{"compound": "ordered In₀.₈Ga₀.₂P₀.₈As₀.₂", "space_group": "Imm2", "method": "SCAN", "theoretical band gap [eV]": 0.8}
{"compound": "ordered MnSe₀.₅Te₀.₅", "space_group": "R3̄m", "system": "sheared by +2.4% between the [112̄0] and [11̄00] axes", "method": "DFT (PBE)", "theoretical band gap [eV]": 0.3, "measured": "MnSe0.5Te0.5 (alloy, P63mc): band gap = 2.7 eV (film, UV-visible optical transmission)"}
{"compound": "inverse perovskite Ba3PbO", "space_group": "Pm-3m", "system": "-2.4% biaxial strain in the (001) plane", "method": "RPBE", "theoretical band gap [eV]": 0.0}
{"compound": "Fe₃NiB₂", "space_group": "Fmm2", "method": "DFT-LDA", "theoretical band gap [eV]": 0.0}
{"compound": "SrGeCO", "space_group": "P3m1", "method": "HSE06 hybrid DFT", "theoretical band gap [eV]": 1.9}
{"compound": "RbNaH2O2", "space_group": "Pm", "system": "+3% biaxial strain in the (001) plane, other dimensions held", "method": "PBE0", "theoretical band gap [eV]": 4.8}
{"compound": "ordered Sc₀.₅Al₀.₅N", "space_group": "P3m1", "method": "PBE0", "theoretical band gap [eV]": 5.3}
{"compound": "Pt₃Se₄Te₂", "space_group": "P3m1", "system": "(0001) in-plane biaxial strain of +1%", "method": "DFT-LDA", "theoretical band gap [eV]": 0.0}